1. PbSi3 [P-4m2]: PBEsol density 5.013 g/cm3, nearest-neighbor distance averaged over all atoms 2.452 Å, length of lattice vector a 4.061 Å, cell length c 5.855 Å, ⟨d⟩ from the Pb site to its 4 NNs 2.619 Å
2. K4TeO5 [P-1]: PBEsol density 3.623 g/cm3, nearest-neighbor distance averaged over all atoms 2.218 Å, length of lattice vector a 6.388 Å, lattice parameter b 6.396 Å, cell length c 9.320 Å, mean distance between the K site and its first-shell neighbors 2.744 Å
3. FeCoPd [Imm2]: PBEsol density 9.958 g/cm3, nearest-neighbor distance averaged over all atoms 2.514 Å, length of lattice vector a 2.631 Å, lattice parameter b 3.466 Å, cell length c 8.089 Å, ⟨d⟩ from the Pd site to its 12 NNs 2.612 Å
4. NbReSe3Te [P3m1]: rVV10 density 7.566 g/cm3, nearest-neighbor distance averaged over all atoms 2.634 Å, length of lattice vector a 3.541 Å, cell length c 13.01 Å, ⟨d⟩ from the Re site to its 6 NNs 2.576 Å
5. GeSi2 [P3m1]: r²SCAN density 3.412 g/cm3, nearest-neighbor distance averaged over all atoms 2.375 Å, length of lattice vector a 3.879 Å, cell length c 19.24 Å, ⟨d⟩ from the Ge site to its 4 NNs 2.399 Å
6. In [Fm-3m]: PBEsol density 7.445 g/cm3, nearest-neighbor distance averaged over all atoms 3.309 Å, length of lattice vector a 4.679 Å, ⟨d⟩ from the In site to its 12 NNs 3.309 Å; vs lab value: In (distorted ccp, I4/mmm): density 7.31 g/cm³
7. Hf2ZrMoN4 [P-6m2], P-6m2 order with 0% unlike pairs: PBEsol density 10.92 g/cm3, nearest-neighbor distance averaged over all atoms 2.241 Å, length of lattice vector a 3.055 Å, cell length c 22.58 Å
8. Li2AgSn [Fm-3m]: PBE density 5.710 g/cm3, nearest-neighbor distance averaged over all atoms 2.832 Å, length of lattice vector a 6.540 Å, ⟨d⟩ from the Li site to its 8 NNs 2.832 Å; vs lab value: a = 6.565 Å (diffraction)